Computed values

Calculations on Se (space group P3121, no. 152) (+2.4% biaxial strain in the (0001) plane) with PET-OMat-S+D3(BJ) (machine-learned potential) yield a min. optical phonon freq. at Γ (imag. as negative) of 110.3 cm⁻¹.

With MACE-MPA-0 (machine-learned potential), we obtain for Al1 La1 Nb1 O6 Pb1 (space group P4/nmm, no. 129) a largest normal-mode wavenumber at the simulation cell's Brillouin-zone center of 762.3 cm⁻¹ and an energy per atom referenced to the F-43m atomic arrangement of -9.560 meV/atom.

Calculations on PbFCl-type YOCl with PET-OMat-S+D3(BJ) (machine-learned potential) yield a min. optical phonon freq. at Γ (imag. as negative) of 96.94 cm⁻¹.

Calculations on O4 Ta1 V1 (space group Cmmm, no. 65) with DFT (PBEsol) yield an E_form of -2.66 eV atom⁻¹.

With rev-vdW-DF2, we obtain for Al1 In2 Sb3 (space group Cm, no. 8) (Cm order with 44% unlike pairs) a calculated E_gap of 0.00 eV.

Calculations on zinc-blende GaAs (space group F-43m) (+1.5% biaxial strain in the (001) plane) with revPBE yield a min. optical phonon freq. at Γ (imag. as negative) of 245.1 cm⁻¹.

Calculations on ZrO2 (space group P42/nmc) (+2% uniaxial strain along [001], other dimensions held) with DFT (PBEsol) yield an avg. NN distance r_NN of 2.068 angstrom, a shortest Zr–neighbor distance in the first coordination shell of 2.068 angstrom and a maximum first-shell bond length around zirconium of 2.068 angstrom.

Calculations on Al1 Ga2 N4 Y1 (space group I-4m2, no. 119) with PET-OMAD-S (machine-learned potential) yield an E_form of -0.72 eV atom⁻¹.

Calculations on Mn1 S1 (space group Fm-3m, no. 225) with PBE+SOC (remark: not the ground state) yield a net spin moment of 2.09 Bohr magnetons per atom.

Calculations on P4 Si3 (space group P63, no. 173) with r2SCAN+D3(BJ) yield a hole eff. mass (directional harmonic avg.) of 0.514 m0.

With PET-MAD-S 1.6+D3(BJ) (machine-learned potential), we obtain for Ge1 S1 Se3 Sn1 (space group P3m1, no. 156) an elastic constant C44 of 8.81 GPa and an isotropic Poisson ratio (VRH) of 0.306.

With PET-MAD-S 1.6 (machine-learned potential), we obtain for B1 C2 Tl2 (space group I4/mmm, no. 139) an elastic constant C44 of 15.65 GPa.

Calculations on Fe4 Sb4 Tb5 (space group R3m, no. 160) with DFT (PBE) yield an E_form of -0.32 eV atom⁻¹.

Calculations on Ag1 H2 N1 (space group I-4, no. 82) with DFT (PBEsol) yield a min. optical phonon freq. at Γ (imag. as negative) of -99.07 cm⁻¹.

With DFT (PBE), we obtain for Mg1 N2 Sn1 (space group P3m1, no. 156) (on the lattice of MgGeN2) (remark: doubtful: the gap is so narrow that the bands may be inverted) a hole eff. mass (directional harmonic avg.) of 0.267 m0.

Calculations on Ga1 N3 Sc2 (space group P-3m1, no. 164) with DFT-LDA (remark: doubtful: it includes the strain energy of another functional's geometry) yield an E_form of -1.89 eV atom⁻¹.

With DFT (PBE), we obtain for C12 Li1 Zn1 (space group P6/mmm, no. 191) a lattice parameter a of 4.296 angstrom, a lattice parameter c of 11.79 angstrom, a density ρ of 1.907 g/cm³ and an avg. NN distance r_NN of 1.700 angstrom.

Calculations on Ba1 Hf2 O6 Sr1 (space group Amm2, no. 38) with DFT (PBEsol) yield an E_form of -3.40 eV atom⁻¹.

Calculations on Al3 As2 Sb1 (space group I-4m2, no. 119) with AM05 yield a hole eff. mass (directional harmonic avg.) of 0.211 m0, a Voigt–Reuss–Hill shear modulus of 35.41 GPa, an aggregate Young's modulus Y (VRH) of 89.55 GPa, an elastic constant C11 of 118.0 GPa and an elastic constant C12 of 25.87 GPa.

With PBE+D3(BJ), we obtain for Ca1 I1 Sb1 Sr1 (space group Pmmm, no. 47) a calculated E_gap of 0.00 eV.

In experiments on Ba3 Mn2 O8 (R-3m), the volume is 15.53 Å³/atom (295 K, diffraction). With r2SCAN meta-GGA, we obtain for Ba3 Mn2 O8 (space group R-3m, no. 166) a cell volume per atom of 15.6 Å³ per atom.

With MACE-MPA-0 (machine-learned potential), we obtain for Ge1 Si2 Sn1 (space group P-4m2, no. 115) (-2% uniaxial strain along [001]) a min. optical phonon freq. at Γ (imag. as negative) of 88.13 cm⁻¹.

Experimentally, CdAl2S4 (I-4) at ambient pressure has a band gap of 3.82 eV (single crystal, 295 K, transmittance and reflectance). Calculations on thiogallate-type CdAl2S4 (at 2 GPa) with HSE06@PBE yield a calculated lowest direct bandgap of 4.131 eV.

Calculations on Hf1 O8 Si1 Ti1 Zr1 (space group I-4m2, no. 119) (+2% biaxial strain in the (110) plane) with HSE03 yield a calculated lowest direct bandgap of 4.926 eV.